Calculated properties

According to DFT-PBEsol, hexagonal LiO [P63/mmc] (+0.75% biaxial strain in the (0001) plane) (remark: without LO-TO splitting) has a maximum zone-center phonon frequency (no LO-TO splitting) of 829 cm⁻¹. Experiment gives unstrained LiO (P63/mmc) a highest zone-centre phonon of 790 cm⁻¹ (powder, Raman).
At the DFT (r2SCAN) level, O6Si2Ti [C2, No. 5] (-1% (100) biaxial strain) (remark: without LO-TO splitting) shows a maximum zone-center phonon frequency (no LO-TO splitting) of 1102 cm⁻¹.
According to PET-MAD-S 1.6 (machine-learned potential), ordered InP0.5Sb0.5 [R3m, No. 160] (remark: without LO-TO splitting) has a maximum zone-center phonon frequency (no LO-TO splitting) of 297 cm⁻¹.
At the DFT-PBEsol level, BrKO3 [R3m, No. 160] (+1.5% [0001]/[11-20] shear strain) (remark: without LO-TO splitting) shows a maximum zone-center phonon frequency (no LO-TO splitting) of 770 cm⁻¹.
According to PET-MAD-S 1.6 (machine-learned potential), InN (remark: without LO-TO splitting) has a maximum zone-center phonon frequency (no LO-TO splitting) of 572 cm⁻¹. Experiment gives InN (F-43m) a highest zone-centre phonon of 457 cm⁻¹ (film, Raman scattering).
At the MACE-MPA-0+D3(BJ) (machine-learned potential) level, ordered W0.5Mo0.5Se2 [Pmmn, No. 59] (+1% uniaxial deformation along [010], cell otherwise fixed) (remark: without LO-TO splitting) shows a maximum zone-center phonon frequency (no LO-TO splitting) of 321 cm⁻¹.
At the DFT (r2SCAN) level, BaTe3 [P-421m, No. 113] (remark: without LO-TO splitting) shows a maximum zone-center phonon frequency (no LO-TO splitting) of 168 cm⁻¹.
At the PET-MAD-S 1.6 (machine-learned potential) level, GaInSeTe [P3m1, No. 156] (remark: without LO-TO splitting) shows a maximum zone-center phonon frequency (no LO-TO splitting) of 158 cm⁻¹.